{"compound": "Ag2Se", "space_group": "Cmce", "system": "on the lattice of Ag2Te", "method": "TPSS", "density of states within about 0.2 eV of the Fermi level [states/eV per atom]": 0.063}
{"compound": "monoclinic TiMo3Ge8", "space_group": "Pm", "system": "uniaxial ε_[100] = -3%, ε⊥ = 0", "method": "PET-OMAD-S (machine-learned potential)", "energy relative to the unstrained cell [meV/atom]": 11.94, "uniaxial stress, positive in tension [GPa]": -8.436}
{"compound": "trigonal CaMg2Bi2", "space_group": "P-3m1", "system": "(0001) plane strained biaxially by -0.5%", "method": "PBE+D3(BJ)", "mean electron mass [electron masses]": 0.05}
{"compound": "Sc4InB2N7", "space_group": "Cm", "method": "PBE", "shortest distance from B to its first shell of neighbours [Å]": 1.380, "longest distance from B to its first shell of neighbours [Å]": 1.420}
{"compound": "Au", "method": "r2SCAN", "density of states within about 0.2 eV of the Fermi level [states/eV per atom]": 0.279, "mean Fermi velocity [10⁵ m/s]": 13.93}
{"compound": "tetragonal K6Mn2O5", "space_group": "P4_2/mnm", "method": "PBE+U", "energy of formation [eV per atom]": -1.5}
{"compound": "monoclinic VCrSe2", "space_group": "C2/m", "system": "(001) plane strained biaxially by +1%", "method": "PBEsol", "density of states within about 0.4 eV of the Fermi level [states/eV per atom]": 0.651, "largest spin moment on one atom [μB]": 3.668}
{"compound": "orthorhombic TiNbAl6", "space_group": "Cmmm", "system": "ε_[100] = -1.5%, uniaxial", "method": "PET-OMat-S (machine-learned potential)", "remark": "without LO-TO splitting", "top optical phonon [cm⁻¹]": 396}
{"compound": "rhombohedral Bi2Te3", "space_group": "R-3m", "observed": "C33 = 47.68 GPa (single crystal, 300 K, sound velocity), C44 = 25 GPa (Brillouin scattering near the c axis)", "method": "PBE+D3(BJ)", "elastic constant C33 [GPa]": 50.51, "elastic constant C44 [GPa]": 35.51, "Poisson's ratio (Hill average)": 0.244}
{"compound": "InSbSeTe2", "system": "2D sheet", "method": "PBEsol", "remark": "doubtful", "ionization potential [eV]": 4.6}
{"compound": "monoclinic TaNbN2", "space_group": "Cm", "system": "ε_[001] = -1.2%, uniaxial", "method": "LDA", "lattice constant a [Å]": 10.33, "lattice constant b [Å]": 5.764, "lattice constant c [Å]": 5.103, "density [g/cm³]": 11.38, "mean distance to the nearest neighbour [Å]": 2.064, "shortest distance from Nb to its first shell of neighbours [Å]": 2.024}
{"compound": "CSi3", "space_group": "R3m", "system": "+1.2% biaxial strain in the (0001) plane", "method": "PBEsol", "volume [Å³ per atom]": 15}